Calculated properties

compound	symmetry	case	theory	calculated E_gap [eV]	experiment
Ta2Si	I4/mcm, #140	+2% isotropic strain within the (110) plane	PBE	0.0	unstrained Ta2Si (I4/mcm): band gap = 0 eV (metallic, no gap)
SiSn	P-6m2	-	r²SCAN	0.4	-
rhombohedral Sb	-	+2% (10-10) biaxial strain, out-of-plane dimension fixed	r²SCAN	0.0	unstrained Sb (amorphous): band gap = 0.1 eV
rock-salt CaTe	Fm-3m, #225	-1% isotropic strain within the (111) plane	HSE06	2.2	unstrained CaTe (Fm-3m): optical gap = 4.1 eV
Sr2ZnN2	I4/mmm, #139	+1.5% isotropic strain within the (001) plane	HSE06@PBE	1.8	-
B3 ZnO	-	-	PBE0@PBE	3.2	band gap = 3.27 eV (zinc blende)
Li2PdSb	F-43m, #216	in the Li2PdAl lattice	rev-vdW-DF2	0.0	-
Cd2HgSeTe2	I-4m2	-	B3LYP	1.0	-
rock-salt CaSe	Fm-3m, #225	+1.2% isotropic strain within the (001) plane	HSE06	3.1	unstrained CaSe (Fm-3m): band gap = 3.85 eV
defect chalcopyrite HgGa2Te4	-	-	WC	0.7	-
AgLi	I41/amd, #141	-	optB88-vdW	0.0	-
α-Zr2N2S	-	-	HSE03	1.3	Zr2N2S (P63/mmc): optical gap = 2.9 eV (film, nanostructure, 99 nm, ellipsometry)
zinc-blende InP	-	uniaxially strained by +2% along [111], zero transverse strain	GW (G0W0 from PBE)	1.0	unstrained InP (cubic (-43m), F-43m): band gap = 1.35 eV
ordered In0.5Al0.5P0.5As0.5	Pmm2, #25	-1% isotropic strain within the (001) plane	HSE06@PBE	1.7	-
rock-salt CaS	Fm-3m	-0.8% biaxial strain in the (111) plane	GW (G0W0 from PBE)	4.0	unstrained CaS (Fm-3m): band gap = 4.41 eV
ordered Mg0.5Zn0.5Se	P3m1, #156	-0.5% isotropic strain within the (0001) plane	HSE06@PBE	2.7	-
c-BP	-	-	PBE	1.3	band gap = 2.0 eV (300 K)
LuTlSe2	R-3m	-	AM05	1.0	-
wurtzite GeC	P63mc	-	GFN1-xTB (tight binding)	3.0	-
CrB-type VB	-	-	PBEsol	0.0	band gap = 0 eV (metallic, no gap)
zinc-blende AlAs	-	uniaxially strained by -0.8% along [001]	HSE06@PBE	2.0	unstrained AlAs (F-43m): band gap = 2.2 eV (298 K)
tetragonal CrB	-	-	PBE	0.0	CrB (orthorhombic, Bf type, Cmcm): band gap = 0 eV (metallic, no gap)
YAlN2	P3m1, #156	-	r²SCAN	2.3	-
Al3N2As	P3m1	-	r2SCAN+rVV10	0.0	-
Ta2NbCN2	P-6m2, #187	-	PBE	0.0	-
pyrite FeS2	Pa-3, #205	at 5 GPa	PBE	0.4	-
CdCS3	R-3c, #167	-	PBE0@PBE	2.3	-
BaMg2P2	P-3m1	-	GW (G0W0 from PBEsol)	1.8	-
zinc-blende GaAs	-	under +1.5% shear between [110] and [001]	GW (G0W0 from PBE)	0.8	unstrained GaAs (sphalerite, F-43m): band gap = 1.43 eV (at Γ)
rock-salt SrO	-	at 6 GPa	GW (G0W0 from PBE)	4.9	SrO (Fm-3m) at ambient pressure: band gap = 5.8 eV
α-LiFeO2-type LiInO2	-	+1% isotropic strain within the (001) plane	HSE06@PBE	3.3	unstrained LiInO2 (tetragonal, I41/amd): band gap = 4.0 eV (powder, UV-vis diffuse reflectance)
GaBSb2	P-4m2, #115	-	LAK	0.2	-